Computed values

- hexagonal MoP, [11-20]–[1-100] shear strain: +1.5%: r2SCAN meta-GGA calculated band gap 0.00 eV [expt.: unstrained MoP (P-6m2): band gap 0 eV (a metal, no gap)]
- InB4NAs4 [R3m]: DFT (PBEsol) calculated band gap 0.23 eV
- Be2CuInS4 [I-42m]: evGW0@PBEsol calculated band gap 2.77 eV
- GaAl2As3 [Imm2]: B3PW91 calculated band gap 2.51 eV
- Li3PTeSe3 [Cm]: HSE06 hybrid DFT calculated band gap 2.49 eV
- Nb2Mg3 [R-3m]: HSE06 hybrid DFT calculated band gap 0.00 eV
- Zn2CdTe3 [P3m1]: SCAN0 calculated band gap 2.58 eV
- HfNa2SeO6 [R-3]: DFT (PBEsol) calculated band gap 1.93 eV
- ZrNi2Si2 [I4/mmm], +2.4% biaxial strain in the (001) plane, other dimensions held: DFT (PBEsol) calculated band gap 0.00 eV
- Rb3K3Hg3Te2Se [Imm2]: r2SCAN+SOC calculated band gap 1.92 eV
- Pd3Nb [Fmmm]: r2SCAN+rVV10 calculated band gap 0.00 eV
- ZrBi2SrO6 [R-3], fixed CaBi2ZrO6 cell: DD-RSH-CAM calculated band gap 4.29 eV
- BaCN2 [R-3m]: revTPSS calculated band gap 3.29 eV
- ordered Sn0.5Ge0.5S2 [P-42c], fixed SnGeSe4 cell: PBEsol0 calculated band gap 2.83 eV
- W3Te [Pm-3n]: HSEsol+SOC calculated band gap 0.00 eV
- AuBa2As [Fm-3m]: HSE06 hybrid DFT calculated band gap 0.94 eV
- ZnHg2Cd2S5 [R3m]: rMS-RPBEl calculated band gap 0.50 eV
- GaAlCdSe3Te [P1], +3% (100) biaxial strain: DFT (PBEsol) calculated band gap 1.43 eV
- YC6 [R-3m]: vdW-DF3-opt1 calculated band gap 0.00 eV
- Ti5Mg [P-6m2]: HSEsol calculated band gap 0.00 eV
- Y3MgC [Pm-3m], uniaxially strained by +2% along [110]: HSE06 hybrid DFT calculated band gap 0.00 eV
- ZrCdO3 [Pnma], fixed CaZrO3 cell: HSE03 calculated band gap 3.74 eV
- Ti2MoGa [P4/mmm], on the lattice of Ti2MoAl: HSE06 hybrid DFT calculated band gap 0.00 eV
- TiZrW2Si2 [I4mm]: PBEsol+DMFT calculated band gap 0.00 eV